Computed values

We ran GGA-PBEsol on the (110) surface of WMoSi4 in Cmme (3.9 Å film) and found that its surface energy is 2.81 J/m2.

When a Ru(0001) slab (4.2 Å slab) is calculated with GGA-PBE (remark: doubtful: it includes the strain energy of another functional's geometry), the surface energy is 2.58 J/m2.

When Ru substituting for Ga (site 2 of 4) in In3Ga4AlP8 in Pm (1 in 8) is calculated with r2SCAN+D3(BJ) (remark: doubtful: the moment doesn't fit the electron count, so bands are partly filled on this k-mesh), the calculated gap between filled and empty levels is 0.000 eV.

We ran r²SCAN on a Pb_Na center in PtNa2H6 in Fm-3m (site fraction 1/8) and found that its calculated widest gap near the Fermi level is 2.796 eV and its calculated gap between filled and empty levels is 0.000 eV.

When orthorhombic GeS in Pnma is calculated with GW (G0W0@PBE), the calculated band gap is 1.40 eV. When GeS (Pnma) is measured, the band gap is 1.65 eV.

We ran GGA-PBE on a V_Ti× center in AlTi2C MAX phase in P6_3/mmc (32-atom supercell, referenced to the pure elements) and found that its defect formation energy is 5.57 eV.

When an InMn2B2(100) slab in Cmmm (7.2 Å slab) is calculated with rev-vdW-DF2 (remark: doubtful: it includes the strain energy of another functional's geometry), the surface energy is 2.86 J/m2.

We ran GGA-PBEsol on RuZrSr2O6 in I4/m and found that its density of states within about 0.4 eV of the Fermi level is 0.294 states/eV per atom, its spin polarisation near the Fermi level is -65.63 % and its largest spin moment on one atom is 1.388 μB.

We ran rev-vdW-DF2 on an isolated sheet of ScGe2SbSe5 in P3m1 (1 layer thick) (remark: doubtful) and found that its ionization energy is 5.11 eV.

When cubic BAs in F-43m is calculated with GGA-PBEsol, the shear modulus (Hill average) is 127.9 GPa, the Young's modulus (Hill average) is 294.5 GPa, the elastic constant C11 is 277.0 GPa, the elastic constant C12 is 72.90 GPa, the elastic constant C44 is 148.7 GPa and the Poisson's ratio (Hill average) is 0.152. When it is measured, the shear modulus is 128 GPa (cubic), the Young's modulus is 388 GPa (cubic, single crystal), the C11 is 285 GPa (zinc blende, single crystal, surface acoustic waves and picosecond ultrasonics), the C12 is 79.5 GPa (cubic, single crystal, 298 K), the C44 is 149 GPa (zinc blende, single crystal, 300 K, picosecond ultrasonics with literature bulk modulus) and the Poisson's ratio is 0.22 (cubic).

When a V_Cd× center in CdTe in P3m1 (36 atoms per supercell) is calculated with revPBE+D3(BJ) (remark: doubtful), the net spin moment of the cell is 0.000 μB.

When ZnMgK2F6 in Fm-3m is calculated with HSE, the calculated band gap is 8.15 eV.

We ran LDA on a V_O× center in Ga2CdO4 spinel (28 atoms per supercell) and found that its calculated widest gap near the Fermi level is 0.615 eV and its calculated gap between filled and empty levels is 0.615 eV. Experiment gives undoped Ga2CdO4 (Fd-3m) a band gap of 3.5 eV (powder, diffuse reflectance).

When a NiCoFe(110) slab in I4mm (8.7 Å slab) is calculated with GGA-PBE (remark: doubtful: it includes the strain energy of another functional's geometry), the surface energy is 2.56 J/m2.

When an isolated sheet of BiSnSbTe4 in R3m (1 layer thick) is calculated with LDA, the hole mass (harmonic mean over directions) is 0.169 m_e.

When Ga3Te2Se in C2/m is calculated with HSE06@PBE, the calculated band gap is 1.25 eV. In experiments on Ga3Te2Se (alloy, C2/m), the band gap is 1.78 eV (nanostructure, room-temperature photoluminescence).

When fcc Ti is calculated with r²SCAN, the density of states within about 0.4 eV of the Fermi level is 1.554 states/eV per atom.

When an isolated sheet of Bi4Sb2Te9 is calculated with HSE, the calculated widest gap near the Fermi level is 1.191 eV and the calculated gap between filled and empty levels is 1.191 eV.

We ran r2SCAN+D4 on GaIn4BP3As3 in Cm (remark: doubtful) and found that its mean electron mass is 0.07 m_e.

We ran PET-OMAD-S (machine-learned potential) on an Al4RuMo(100) slab in Cmmm (4.5 Å slab) and found that its surface energy is 1.87 J/m2.

We ran GGA-PBEsol on ZnHgCdTe3 in Imm2 and found that its lowest optical phonon at the zone centre (negative if imaginary) is 26.06 cm⁻¹.

When a Pd(111) slab (11.2 Å slab) is calculated with LDA, the calculated band gap is 0.00 eV. Measurements on bulk Pd (Fm-3m) find a band gap of 0 eV (a metal, no gap).

We ran LDA on vanadium at a substitutional site in Mo (site fraction 1/32) and found that its density of states within about 0.4 eV of the Fermi level is 0.608 states/eV per atom.

When ZrRuO4 in Cmmm is calculated with GGA-PBE, the lattice constant a is 6.672 Å, the lattice constant b is 6.721 Å and the lattice constant c is 3.212 Å.

When VHf2S3Te3 in Cm is calculated with rev-vdW-DF2 (remark: doubtful), the lattice constant a is 18.84 Å, the lattice constant b is 3.621 Å, the lattice constant c is 6.333 Å, the density is 6.818 g/cm³, the mean distance to the nearest neighbour is 2.566 Å and the β of the conventional cell is 90.06 °.

We ran r²SCAN on HfNbNO3 in P21 and found that its volume is 11.1 Å³/atom.

We ran PET-MAD-S 1.6 (machine-learned potential) on an AgPS3(010) slab in C2/m (13.5 Å slab) and found that its surface energy is 0.21 J/m2.

When an O_N center (next to 6 Al) in ordered Al0.75Ga0.25N in Pm-3m (site fraction 1/16) is calculated with HSE (remark: doubtful), the net spin moment of the cell is 0.000 μB and the largest spin moment on one atom is 0.000 μB.

We ran HSE06@PBE on a sheet of HfSn2Se6 in C2/m (2 layers) and found that its electron affinity is 5.36 eV.

We ran PET-OMat-S (machine-learned potential) on a V_Hg× center in Zn2HgMgS4 in P3m1 (32-atom supercell, referenced to the pure elements) and found that its defect formation energy is 2.19 eV.

When Sn3ZrAsTe7 in Cm (dopants close together) is calculated with GGA-PBE (remark: doubtful: it includes the strain energy of another functional's geometry), the interaction energy of the pair (negative for attraction) is -1.768 eV.

We ran GGA-PBEsol on CoNiSi in F-43m and found that its calculated band gap is 0.00 eV.